Calculated properties

Calculations on GeSi6C (Pm) (+3% biaxial strain in the (010) plane) with PET-OMat-S (machine-learned potential) yield a cell volume per atom of 18.7 A^3/atom. Calculations on Li2TaSbO6 (R3) (at 12 GPa) with GGA-PBE yield a unit-cell parameter a of 5.040 Å, a unit-cell edge length c of 13.56 Å, a density ρ of 6.891 g/cm³, an average nearest-neighbor distance of 1.928 Å, a shortest Sb–X distance (X in the first shell) of 1.952 Å and a maximum first-shell Sb–neighbour separation r_max of 2.003 Å. Calculations on Ti3Ta3Al2C4 (P-3m1) (+0.8% biaxial strain in the (11-20) plane) with MACE-MPA-0 (machine-learned potential) yield a cell volume per atom of 13.1 A^3/atom. With AM05, we obtain for rocksalt thallium chloride (Fm-3m) a hole effective mass m_h* harmonically averaged over directions of 0.418 m₀. Experimentally, TlCl (CsCl structure, Pm-3m) has a hole mass of 0.98 m_e (along perpendicular, polaron mass, X point). With PET-OMat-S (machine-learned potential), we obtain for Ta3TiB4 (Pm-3m) a cell volume per atom of 12.0 A^3/atom. Calculations on CoSbO3 (P4mm) (+0.8% biaxial strain in the (001) plane) with rev-vdW-DF2 yield a largest atomic spin magnetic moment of 2.540 μB, an elastic strain energy of 0.970 meV/atom and a direction-averaged in-plane stress σ_ip (positive for tension) of 1.718 GPa. With rev-vdW-DF2, we obtain for Sc2Ge2Te5 (P-3m1) a cell volume per atom of 28.5 A^3/atom. Calculations on AlB2-type hafnium diboride (P6/mmm) with r²SCAN yield a density of states N(E) averaged over approximately E_F ± 0.2 eV of 0.095 states/eV per atom. With r²SCAN, we obtain for BaCd2Sb2 (P-3m1) a density ρ of 6.136 g/cm³, an average nearest-neighbor distance of 3.031 Å, a unit-cell parameter a of 4.819 Å, a unit-cell edge length c of 8.150 Å and a mean Sb-site bond distance (CN = 4) of 2.929 Å. In the lab, it shows a = 4.77, c = 8.08 Å (single crystal, single-crystal X-ray diffraction). With GGA-PBE, we obtain for cobalt monosilicide (F-43m) a heat of formation of 0.37 eV atom⁻¹. As measured, CoSi (FeSi type, P213) has a formation enthalpy of -24 kcal/mol. Calculations on gallium(III) sulfide (R-3c) with GGA-PBEsol yield a unit-cell parameter a of 6.126 Å, a unit-cell edge length c of 16.57 Å and a density ρ of 4.359 g/cm³. When Ga2S3 (β) is measured, the density is 3.63 g/cm³ (300 K). With HSE06@PBE, we obtain for Al4TeSe2S (P3m1) a calculated E_g (direct) of 1.961 eV.